First-principles data

crystal; symmetry; system; experimental value; theory; remark; result
In5As4Sb; R-3m, no. 166; -; -; LDA; -; density of states within about 0.2 eV of the Fermi energy 0.564 states/eV per atom
Nb6MoPd; Pmmm; -; -; PET-OMAD-S (machine-learned potential); -; energy relative to the ordered I4/mmm structure -32.44 meV per atom
GdNiMg4Ge2; R-3m, no. 166; -; -; MACE-MPA-0 (machine-learned potential); without LO-TO splitting; highest phonon wavenumber at q = 0 (without LO–TO splitting) 239 cm-1
Hf2FeIr3; Cmmm, no. 65; ε = +1.5% along [001], all other strain components zero; -; PBEsol; -; magnetization M 0.34 μB per atom
Ge2SeTe; -; free-standing 2D crystal; -; LDA; -; harmonic average of the effective mass of holes over crystal directions 0.112 m0
carbon dioxide phase III; -; -; CO2 (Pa-3): volume = 14.82 Å³/atom (150 K, diffraction); LDA; -; atomic volume 12.4 A^3/atom
Hg2Ge2PAs3; Pc, no. 7; -; -; LDA; doubtful: it includes the strain energy of another functional's geometry; formation energy per atom 0.01 eV/atom
La2InTe; R-3m; -; -; HSE06; without LO-TO splitting; highest phonon wavenumber at q = 0 (without LO–TO splitting) 149 cm-1
Sr2Li2STeF2; P4mm, no. 99; -; -; GLLB-SC; -; CBM effective mass 0.50 m0
PbSe; I-43m; -; PbSe (rocksalt, Fm-3m): smallest direct gap = 0.29 eV (300 K, direct); PBEsol; -; calculated smallest direct gap 1.979 eV
Ir8Li3ZnGe4; I4/mmm, no. 139; -; -; MACE-MPA-0 (machine-learned potential); without LO-TO splitting; highest phonon wavenumber at q = 0 (without LO–TO splitting) 448 cm-1
C12H14N4O6Cd; P-1, no. 2; -; -; rVV10; -; CBM effective mass 1.85 m0
Ca2Pt2In; C2/c; +1% biaxial strain in the (100) plane; -; SevenNet-0 (machine-learned potential); -; atomic volume 23.6 A^3/atom
RbMgCrCl6; P312; spins alternating (10-11) planes; -; r²SCAN; -; "theoretical density 2.454 g/cm3; average nearest-neighbor distance 2.476 Å"
Sr2La2CuW2O12; R-3m, no. 166; -; -; PBEsol; -; "density of states within about 0.4 eV of the Fermi energy 0.150 states/eV per atom; spin polarization P close to the Fermi level -84.23 %; maximum site-projected spin moment 0.615 Bohr magnetons"
Y2FeC2; C2/m; spins ferromagnetic; -; PBEsol; -; "density of states within about 0.2 eV of the Fermi energy 0.606 states/eV per atom; spin polarization P close to the Fermi level 10.16 %; maximum site-projected spin moment 0.635 Bohr magnetons"
BAl4P4As; I-4; -; -; DD-r²SCANH; -; calculated band-gap energy 2.13 eV
NiPd2Sn4; Cm; -1.5% biaxial strain in the (010) plane; -; r²SCAN; -; "unit-cell parameter a 12.45 Å; lattice constant b 4.244 Å; unit cell dimension c 5.330 Å; theoretical density 9.098 g/cm3; average nearest-neighbor distance 2.676 Å; minimum first-shell distance around Ni 2.650 Å"
CaCu4As2; R-3m, no. 166; strained +1.2% in shear between [11-20] and [1-100]; -; r²SCAN; -; "average nearest-neighbor distance 2.514 Å; minimum first-shell distance around As 2.434 Å; longest As bond length in the first coordination shell 2.449 Å"
Hf3Zr2N4; C2/m, no. 12; (001) in-plane biaxial strain of -2.4%; -; PBEsol; -; atomic volume 12.4 A^3/atom
Lu3RuGa2Zn3; P-62m; -; -; PET-OMat-S (machine-learned potential); -; "elastic stiffness constant C44 52.16 GPa; ν_H 0.317; isotropic aggregate V_P 3.664 km/s; transverse wave speed c_T in a polycrystalline solid 1.899 km/s; elastic-constant Debye temperature T_D 237.2 K"
PbCd2ZnSe4; Pm, no. 6; -; -; r²SCAN; -; "unit-cell parameter a 6.971 Å; lattice constant b 4.250 Å; unit cell dimension c 7.944 Å; theoretical density 5.747 g/cm3; average nearest-neighbor distance 2.584 Å; conventional-cell β 93.19 deg"
SbGaO2Se; P4mm, no. 99; (001) in-plane biaxial strain of -0.75%; -; MACE-MPA-0 (machine-learned potential); -; "strain energy per atom 1.135 meV per atom; average of the two in-plane principal stresses (tension taken as positive) -1.425 GPa"
hexagonal zirconium monoxide; P-62m, no. 189; (0001) in-plane biaxial strain of +0.5%; -; HSE06; -; density of states within about 0.2 eV of the Fermi energy 0.021 states/eV per atom
Ca2SnN2; C2/m, no. 12; -; -; HSE06; -; frequency of the lowest Γ-point optical mode (negative values denote imaginary frequencies) -167.5 cm-1
K2InGaSb2; Cm, no. 8; -; -; HSE06; -; bulk elastic modulus 23 GPa
Co5Hg; Cmmm, no. 65; -; -; PBEsol; -; frequency of the lowest Γ-point optical mode (negative values denote imaginary frequencies) 93.05 cm-1
NiPt; P2/m, no. 10; +2% strain applied along the [001] axis; unstrained Ni0.5Pt0.5 (alloy, Fm-3m): saturation moment per atom = 0.22 μB (average moment per atom); HSE06; -; magnetization M 0.68 μB per atom
Pb4Sn3S6Se; Cm, no. 8; at a pressure of 1 GPa; -; r²SCAN; -; calculated smallest direct gap 0.302 eV
FrRb2Ag3Sb2; R-3m, no. 166; -; -; r²SCAN; -; CBM effective mass 0.32 m0
GeBr4 (germanium(IV) bromide); C2/c, no. 15; at a pressure of 8 GPa; -; HSE06+D3; -; "unit-cell parameter a 11.20 Å; lattice constant b 4.970 Å; unit cell dimension c 9.910 Å; theoretical density 5.279 g/cm3; average nearest-neighbor distance 2.249 Å"
orthorhombic silicon diselenide; Ibam, no. 72; (001) in-plane biaxial strain of -3%; -; r²SCAN+D3(BJ); -; frequency of the lowest Γ-point optical mode (negative values denote imaginary frequencies) 64.01 cm-1